Formula	Symmetry	System	Functional	Remark	Maximum local spin moment [Bohr magnetons]	observed
barium monoferrite (BaFe2S4)	-	-	DFT (r2SCAN)	-	3.245	-
VSSe	-	two-dimensional structure, on the lattice of MoSSe	WC	-	0.799	-
LiMnOS	P3m1	-	hybrid DFT (HSE06)	doubtful: the run may have ended in a false, metastable or unconverged electronic or spin state	1.894	-
potassium trifluoromanganate	P4/mmm	on the lattice of KFeF3	HSEsol	-	4.615	unstrained KMnF3 (Pnma): ordered moment 4.8 μB (for Mn, 10 K, neutron powder diffraction)
CoZn3Cr8O16	C222	-	DFT (r2SCAN)	-	2.870	-
SrGeCrNbO6	F-43m	on the lattice of SrSnCrNbO6	PBE+U	-	2.797	-
V2SnO6	R3m	-	DFT (r2SCAN)	-	0.000	-
Sr4VNbO8	Cmmm	-	PBE+U	-	1.790	-
cobalt indate	Fd-3m	-	PBE+U	-	2.720	-
Sr2ZrVO6	P4/mmm	+3% biaxial strain in the (001) plane	hybrid DFT (HSE06)	doubtful: the run may have ended in a false, metastable or unconverged electronic or spin state	0.913	-
Gd2Fe17C3	R-3m	-	PBE+U	-	7.010	-
Sr4V2Fe7O17	C2	-	PBE+U	-	4.290	-